| Compound | Symmetry | Case | Functional | Remark | Mean atomic volume [A^3/atom] | experimental value |
|---|---|---|---|---|---|---|
| TaAs | Fm-3m | - | DFT-PBEsol | - | 17.6 | - |
| PbSnSeTe | P3m1 | - | r2SCAN+rVV10 | - | 37.0 | - |
| Y6AsS4 | Cmcm | - | DFT (r2SCAN) | - | 22.5 | - |
| LiBaBiICl5 | P1 | - | DFT (r2SCAN) | - | 31.6 | - |
| ZrNbMnFe | F-43m | - | DFT (r2SCAN) | - | 14.9 | - |
| Ca2NiPdO6 | R3 | - | hybrid DFT (HSE06) | - | 11.8 | - |
| NbHf2Te3SSe2 | Cm | - | r2SCAN+D3(BJ) | - | 26.4 | - |
| MgSc4Al5 | P4/mmm | +3% isotropic strain within the (001) plane | PET-MAD-S 1.6 (machine-learned potential) | - | 19.2 | - |
| niobium(II) sulfide | P4/nmm | - | DFT-PBEsol | - | 15.3 | NbS (P-6m2): volume = 15.55 Å³/atom (diffraction) |
| YAuOSe | Cmme | - | DFT (r2SCAN) | - | 18.8 | - |
| A15 Mo3Pt | Pm-3n | at 20 GPa | hybrid DFT (HSE06) | - | 14.4 | Mo3Pt (Pm-3n) at ambient pressure: volume = 15.50 Å³/atom (diffraction) |
| GeSiC | I-4m2 | - | MACE-MPA-0 (machine-learned potential) | doubtful: it relaxed to a cell whose proportions differ from the given one's by over 8% | 14.1 | - |
| Mg4ZrAg5 | P4/mmm | -0.5% biaxial strain in the (110) plane | SevenNet-0 (machine-learned potential) | - | 18.9 | - |
| V2Mn3CoSn2 | R3m | - | hybrid DFT (HSE06) | - | 13.0 | - |
| BaRu2SiP | I4mm | under uniaxial strain of -2% in the [001] direction | CHGNet 0.3.0 (machine-learned potential) | - | 20.7 | - |
| Co5Al3 | Cmmm | - | DFT (r2SCAN) | doubtful | 11.4 | - |
| LaNiSn2 | Cmcm | - | DFT-PBEsol | - | 22.9 | - |
| Ge3Si8C | P3m1 | - | DFT (r2SCAN) | - | 19.1 | - |
| C4MnNS5 | C2/c | at 2 GPa | rVV10 | - | 19.3 | - |
| L12 Pt3In | - | under uniaxial strain of +1.6% in the [110] direction | PET-OMAD-S (machine-learned potential) | - | 16.0 | unstrained Pt3In (Pm-3m): volume = 15.86 Å³/atom (diffraction) |
| TaAu3 | P-6m2 | - | PET-OMat-S (machine-learned potential) | - | 18.1 | - |
| Ir2Al3 | I4/mmm | - | DFT-PBEsol | - | 13.9 | - |
| 4H-germanium | - | - | SevenNet-l3i5 (machine-learned potential) | - | 23.8 | Ge (Fd-3m): volume = 22.64 Å³/atom (298 K, diffraction) |
| Cd5Pb2Se7 | R3m | - | DFT-PBEsol | - | 30.9 | - |